Computed values

Formula; Symmetry; expt.; Functional; Mean atomic volume [Å^3/atom]
tin dioxide; P3₂21, trigonal; SnO2 (P42/mnm): volume = 11.92 Å³/atom (diffraction); PET-OMAD-S (machine-learned potential); 16